With DFT-r2SCAN, we obtain for the (332) surface of Nb4NiSi (P4/mcc) (no spin) an electron work function of 4.2 eV.
Calculations on the (100) surface of Sr3CdO4 (Pm-3m) with r²SCAN+rVV10 (remark: from the mean of two faces 0.9 eV apart) yield a semilocal EA of 2.92 eV and an ionization potential (semilocal DFT) of 4.07 eV.
With DFT-r2SCAN, we obtain for InNi₂Er₂ (P4/mbm, tetragonal) a V/N of 19 A^3/atom.
Calculations on ZrPt2Si2 (I4/mmm) with DFT-r2SCAN yield a calculated density of 11.13 g/cm3, a decomposition energy (negative if stable) of 138 meV per atom, a cohesive energy of 6.16 eV/atom and a N(E_F) of 0.64 per eV per atom.
With r²SCAN+rVV10, we obtain for a Ta₃TeI₃Br₄(0001) slab (P3m1, trigonal) (remark: from the mean of two unlike faces) a semilocal EA of 4.22 eV and an ionization potential (semilocal DFT) of 5.09 eV.
Calculations on Ga7Re(BF4)8 (P1) with HSEsol (remark: the magnetic order is undecided) yield a site magnetic moment (max.) of 3.12 μB and a J_s of 0.09 T.
With DFT-r2SCAN, we obtain for a Zr₅C₄O(0001) slab (R3̄m, rhombohedral) a F adsorption energy (r2SCAN) of -3.322 eV.
Calculations on Ga₂Pd₃La₂ (Cmcm, orthorhombic) with DFT-r2SCAN yield a V/N of 21 A^3/atom.
Calculations on orthorhombic CaZrO3 (Pnma) with r²SCAN, Reuss's bound at 300 K yield a bulk modulus (Reuss bound) at room temperature calculated with r²SCAN of 156.8 GPa. In experiments on it, the bulk modulus is 154 GPa (high-pressure diffraction).
Calculations on Ir₆MoTi (Fm3̄m, cubic) with DFT-r2SCAN yield a V/N of 14 A^3/atom.
With DFT-r2SCAN, we obtain for Ga₂CuAsSe₂ (I4̄m2, tetragonal) a magnetic moment per atom of 0.0 μB/atom.
Calculations on a Ti₉O₂N₄(112̄0) slab (P3̄c1, trigonal) with DFT-r2SCAN yield an electron work function of 3.5 eV.